## ordered Mg0.25Zn0.75O in I-42m, #121, +0.5% uniaxial strain along [100]
evGW@r2SCAN results
calculated Eg: 4.15 eV
experiment: Mg0.25Zn0.75O (alloy, wurtzite, P63mc): band gap 3.8 eV (film, 300 K, optical absorption)

## ScAl3C3 in P6_3/mmc, #194
SCAN results
remark: doubtful: it includes the strain energy of another functional's geometry
E_f: -0.53 eV atom⁻¹

## Zn7Se5Te2 in R3m, #160
TASK results
calculated smallest valence-to-conduction band gap at the same k-point: 1.888 eV

## magnesium telluride in R-3m, #166, +2% uniaxial strain along [11-20]
HSE06+D3 results
min. optical phonon freq. at Γ (imag. as negative): 60.30 cm-1

## Ga2AlBN4 in P-42m
DFT-HSE06 results
atomic volume: 9.5 Å³ per atom

## Al5P3Se3 in Pmm2
DFT-r2SCAN results
min. optical phonon freq. at Γ (imag. as negative): 56.50 cm-1
lattice thermal conductivity at 300 K, averaged over x, y and z: 16.08 W/m-K
mean phonon thermal conductivity κph at 300 K, excluding phonon-isotope scattering: 17.10 W/m-K

## Nb2AuC in R-3m, #166
DFT-r2SCAN results
min. optical phonon freq. at Γ (imag. as negative): 74.73 cm-1

## AlGa3S6 in P1
DFT-HSE06 results
calculated Eg: 3.15 eV

## MgZn2Te3 in Cmc21
DFT-HSE06 results
calculated Eg: 2.61 eV

## VMn2Al in Fm-3m, #225
RPA@PBEsol results
remark: doubtful: it includes the strain energy of another functional's geometry
E_f: -0.26 eV atom⁻¹

## In2CuGa3O6 in C2/m, #12
DFT-r2SCAN results
remark: without LO-TO splitting
top zone-centre optical mode: 647 cm-1

## Cs2HgClBr3 in Immm, #71, -1% biaxial strain in the (100) plane
DFT-r2SCAN results
unit-cell edge length a: 5.567 Å
length of lattice vector b: 5.558 Å
length of lattice vector c: 17.38 Å
theoretical density: 4.580 g/cm³
⟨dNN⟩: 2.995 Å
d_min(Cl–first shell): 2.784 Å

## 21R-carborundum in R3m, #160, +2.4% uniaxial strain along [1-100]
DFT-PBEsol results
min. optical phonon freq. at Γ (imag. as negative): 121.2 cm-1
average high-frequency dielectric constant: 7.226
polarization-averaged long-wavelength refractive index: 2.688
experiment: unstrained SiC (3C, F-43m): electronic permittivity 6.52 (300 K); unstrained SiC (phase not stated): refractive index 2.63 (at 633 nm)

## AlB2-type titanium diboride, +1.2% biaxial strain in the (10-10) plane
HSEsol results
near-Fermi-level density of states (DOS, window half-width ≈ 0.2 eV): 0.100 states/eV per atom
strain-induced change in total energy: 5.112 meV/atom
average in-plane normal stress (+ tensile, − compressive): 8.056 GPa

## Ru2CuNi in Pmm2, #25
DFT-PBEsol results
bulk resistivity at room temperature: 11.9 μΩ cm

## PtNi4 in I4/m, #87, -3% uniaxial strain along [110]
DFT-HSE06 results
near-Fermi-level density of states (DOS, window half-width ≈ 0.2 eV): 0.276 states/eV per atom
degree of spin polarisation around EF: -21.57 %
max. atomic spin moment ms: 1.099 Bohr magnetons
strain-induced change in total energy: 1.089 meV/atom
longitudinal stress in uniaxial tension (+) or compression (−): -1.757 GPa